Computed values

hexagonal CoMn [P-6m2, hexagonal]; LDA; volume per atom: 10 Å³ per atom
orthorhombic Mo3S6Se2Ta [Imm2, orthorhombic], -2% [100] uniaxial strain; PBE+D3(BJ); volume per atom: 18 Å³ per atom
CuAl2-type NiZr2, biaxially strained by -1.5% in the (100) plane; r²SCAN; volume per atom: 18 Å³ per atom [measured: unstrained NiZr2 (I4/mcm): volume 18.32 Å³/atom (diffraction)]
B2 PtTi [Pm-3m, cubic]; PBEsol; volume per atom: 15 Å³ per atom [measured: volume 16.26 Å³/atom (diffraction)]
orthorhombic CoFe6Pt [Amm2, orthorhombic]; PET-OMat-S (machine-learned potential); volume per atom: 12 Å³ per atom
cubic double perovskite strontium chromium rhenium oxide, biaxially strained by +0.5% in the (001) plane; PBE (remark: doubtful); volume per atom: 12 Å³ per atom
tetragonal HfO5W [I4mm, tetragonal]; MACE-MPA-0 (machine-learned potential); volume per atom: 20 Å³ per atom
Zr2WHfSi4 [Pm]; SCAN; volume per atom: 16 Å³ per atom
cubic silicon(IV) selenide (SiSe2) [Pa-3, cubic]; r²SCAN; volume per atom: 19 Å³ per atom [measured: SiSe2 (Ibam): volume 28.25 Å³/atom (diffraction)]
Ta2CO [P-6m2], at 15 GPa; PBE; volume per atom: 11 Å³ per atom
rhombohedral HgIn [R-3m, rhombohedral]; MACE-MPA-0 (machine-learned potential); volume per atom: 27 Å³ per atom [measured: volume 24.34 Å³/atom (diffraction)]
monoclinic GeO6Si2 [C2, monoclinic], biaxially strained by +3% in the (001) plane; PBE; volume per atom: 14 Å³ per atom
α-Ga2O3 [R-3c], -1.5% biaxial strain in the (0001) plane; PBEsol; volume per atom: 10 Å³ per atom [measured: unstrained Ga2O3 (C2/m): volume 10.44 Å³/atom (273 K, diffraction)]
orthorhombic Ag4CuIn2Ni [Pmm2, orthorhombic]; MACE-MPA-0 (machine-learned potential); volume per atom: 17 Å³ per atom
orthorhombic AuInO [Cmme, orthorhombic]; MACE-MPA-0 (machine-learned potential); volume per atom: 22 Å³ per atom
orthorhombic Co4Nb2TaTi [Amm2, orthorhombic]; PBEsol; volume per atom: 13 Å³ per atom